Computed values

Ti2CN (space group R-3m), +2% biaxial strain in the (0001) plane | PET-OMAD-S (machine-learned potential) | volume 10 Å³/atom
NbW4 intermetallic (space group Fmmm, no. 69), -3% uniaxial strain parallel to [010] | GGA-PBEsol | calculated band gap 0.0 eV
open-framework Si (Si24) (space group Cmcm) | r2SCAN+rVV10 | mean electron effective mass 0.29 m_e; vs measured: Si (phase not stated): electron mass = 0.19 m_e (lowest value of the anisotropic mass)
Zn4Ga2O7 (space group P63/mmc) | GGA-PBEsol | formation energy -1.6 eV/atom
perovskite barium zirconium trisulfide (space group Pnma, no. 62), (010)-plane biaxial strain: -3% | GGA-PBE | lattice constant a 6.953 Å | lattice constant b 10.30 Å | lattice constant c 6.816 Å | density 4.420 g/cm³ | mean distance to the nearest neighbour 2.647 Å | shortest distance from Ba to its first shell of neighbours 3.120 Å; vs measured: BaZrS3 (Pnma): a = 7.064, b = 9.984, c = 7.022 Å (powder X-ray diffraction, on the paper's own axes)
Zn2NBr, isolated sheet, at the lattice parameters of Zn2NCl | GGA-PBE (remark: doubtful) | ionization energy 4.1 eV
Ti3Co2Al2 (space group C2/m), +1.5% biaxial strain in the (001) plane | GGA-PBEsol | lattice constant a 10.54 Å | lattice constant b 2.937 Å | lattice constant c 6.506 Å | density 5.374 g/cm³ | mean distance to the nearest neighbour 2.527 Å | shortest distance from Al to its first shell of neighbours 2.485 Å
Sn2S3Se, isolated sheet, +6% uniaxial strain along the shortest lattice vector | r²SCAN | lattice constant a 3.937 Å | lattice constant b 12.65 Å | mean distance to the nearest neighbour 2.550 Å | height between the outermost atoms 3.196 Å | shortest distance from Se to its first shell of neighbours 2.663 Å | longest distance from Se to its first shell of neighbours 2.743 Å
GeSiN2O (space group P21, no. 4) | GGA-PBE | mean electron effective mass 0.42 m_e
ZrTiO4 (space group Pc) | LDA | shortest distance from Zr to its first shell of neighbours 2.041 Å | longest distance from Zr to its first shell of neighbours 2.222 Å
Ga4Te2SeS (space group P3m1) | PBE+D3(BJ) (remark: doubtful) | density 5.080 g/cm³
Ca4SeTe3 (space group P-4m2) | PBE+D3 | calculated smallest direct gap 2.406 eV